Computed values

At the r²SCAN level, NaTaO3 (R-3) shows a ΔEf of -2.88 eV/atom. Measurements on NaTaO3 (orthorhombic perovskite, Pnma) find a formation enthalpy of -1378 kJ/mol (powder, 298 K, oxide melt solution calorimetry with thermochemical cycle).
According to r2SCAN+rVV10, PbZn6Ga8Se20 (I-4) has a magnetic moment per atom of 0.00 Bohr magnetons per atom.
At the r²SCAN level, V5Mn2Ru (103) (P4/mmm) shows a surface formation energy of 2.87 J/m2.
At the r²SCAN level, Fe2TcIn (Cmcm) shows an average surface energy of the equilibrium crystal shape of 0.77 J/m2, a fraction of the Wulff shape covered by the predominant {hkl} family of 71 %, a Wulff shape flatness of 4.63, a crystal elongation from the Wulff construction of 1, a degree of sphericity of the equilibrium crystal habit of 0.63 and an energy of formation of a 5 nm nanocrystal of 0.158 eV/atom.
According to r2SCAN+rVV10, InAlSe2 (Pnma) has a mean atomic volume of 27.0 Å^3/atom.
According to r²SCAN, Pd5Pb3 (C2/c) has a mean atomic volume of 19.0 Å^3/atom.
At the r²SCAN level, HgIn31O48 (P-1) shows a mass per unit volume of 7.14 g/cm3, an E_hull (compound itself excluded from the hull) of 16 meV per atom and an energy of cohesion of 4.43 eV/atom.
At the r²SCAN level, ThCu2Zn3 (P6/mmm) shows a calculated band-gap energy of 0.00 eV.
At the HSEsol level, MgCdZnF6 (P42nm) shows a calculated band-gap energy of 6.22 eV.
According to r²SCAN, In8Ga6AlMoF32 (P2/m) (remark: the magnetic order is undecided) has a site magnetic moment (max.) of 1.70 μ_B, a saturation magnetization of 0.05 T and a min(E_non-FM) − EFM of 0.0 meV per magnetic atom.
At the r²SCAN level, ReIrSi2 (P21) shows a shear elastic modulus of 81 GPa and an E of 214 GPa.
At the the study of adsorption in HSE06+D4 (starting from r2SCAN's structures) level, Ta3V6Hg2B16 (0001) (R-3m) shows an energy of adsorption of oxygen from D4-corrected HSE06 of 2.42 eV.
According to r²SCAN, CaCuI (P-3m1) has a bulk modulus of 16 GPa.
At the RPA, on RPBE's structures level, Ti3TaC4 (100) (Pm-3m) (sites: 1) shows a hydrogen adsorption energy in the random phase approximation of -0.24 eV.
At the HSEsol level, KMg16Zn15Te31I (Cm) shows a mass per unit volume of 4.56 g/cm3.
According to r2SCAN+D4, Ta2Sb3S4 (P-3m1) has a mass per unit volume of 7.32 g/cm3, an E_hull (compound itself excluded from the hull) of 122 meV per atom and a density of states at the Fermi energy of 0.46 per eV per atom.